Simulation summary

ScInN$_{2}$ (P3m1) was studied in hybrid DFT (HSE06), where its computed bandgap energy equals 2.5 eV.

Within DFT (r2SCAN), K6NbAsSe8 (R3) is found to have a computed bandgap energy of 1.8 eV.

Within DFT (PBEsol), InAl$_{3}$AsBi$_{3}$ (Cm) (+2.4% biaxial strain in the (001) plane) is found to have a computed bandgap energy of 0.0 eV.

Within DFT (PBEsol), an atomically thin sheet of W$_{2}$Se$_{3}$Te is found to have a computed bandgap energy of 1.5 eV.

NaPb$_{5}$ (P$\bar{4}$2$_{1}$m) (on the lattice of NaSn5) was studied in WC, where its computed bandgap energy equals 0.0 eV.

CaPbZr$_{2}$O$_{6}$ (I$\bar{4}$2m) (on the lattice of SrPbZr2O6) was studied in HSEsol, where its computed bandgap energy equals 4.4 eV.

Within PBE0, CdZnS$_{2}$ (P3m1) (on the lattice of CdZnSe2) is found to have a computed bandgap energy of 2.6 eV.

Mg$_{6}$SnZnSe$_{8}$ (C2/m) was studied in GLLB-SC, where its computed bandgap energy equals 0.8 eV.

Within SCAN, Pb$_{2}$TiSnO$_{6}$ (I4/m) is found to have a computed bandgap energy of 2.8 eV.

Within HSE06@PBE, W2MoO9 (Cmmm) (+2% biaxial strain in the (001) plane) is found to have a computed bandgap energy of 1.8 eV.

Within DFT (PBE), ZrTaW$_{2}$Si$_{8}$ (C222) is found to have a computed bandgap energy of 0.0 eV.

Within BLYP, Ti4Ta4CN7 (Amm2) is found to have a computed bandgap energy of 0.0 eV.

cubic Laves phase ScNi$_{2}$ (+5.4% shear strain between [110] and [001]) was studied in DFT (PBEsol), where its computed bandgap energy equals 0.0 eV.

AlBP2 (R3m) (at 4.5 GPa) was studied in DFT (PBEsol), where its computed bandgap energy equals 0.2 eV.

Experimentally, HgO (Pnma) has a band gap of 2.2 eV. Within hybrid DFT (HSE06), HgO (P3$_{2}$21) is found to have a computed bandgap energy of 2.2 eV.

In experiments on unstrained Si3N4 (P31c), the optical gap is 5.6 eV (powder, diffuse reflectance edge). α-Si3N4 (P31c) (+1.6% biaxial strain in the (0001) plane) was studied in PBE0@PBE, where its computed bandgap energy equals 6.5 eV.

Within revPBE, V$_{2}$TaNbC$_{4}$ (C2/m) is found to have a computed bandgap energy of 0.0 eV.

Within DFT (PBEsol), CuF (P6$_{3}$/mmc) is found to have a computed bandgap energy of 0.0 eV.

4H-BaRuO$_{3}$ (P6$_{3}$/mmc) was studied in DFT (r2SCAN), where its computed bandgap energy equals 0.0 eV.

Ge$_{3}$Si$_{3}$N$_{8}$ (Pm) (+2% biaxial strain in the (010) plane, other dimensions held) was studied in HSE06@PBE, where its computed bandgap energy equals 4.3 eV.

Experiment gives unstrained LaAlO3 (perovskite) a band gap of 5.6 eV (d-state bandgap). Within DFT (PBEsol), cubic LaAlO$_{3}$ (+3% uniaxial strain along [001], other dimensions held) is found to have a computed bandgap energy of 3.0 eV.

Cs2HgCl4 (P21) (+0.8% biaxial strain in the (010) plane) was studied in HSE06@PBE, where its computed bandgap energy equals 4.3 eV.

Within LAK, KYBiTaO$_{6}$ (P4mm) (on the lattice of KLaBiTaO6) is found to have a computed bandgap energy of 2.1 eV.

Within AM05, ScInAlN3 (Imm2) is found to have a computed bandgap energy of 1.8 eV.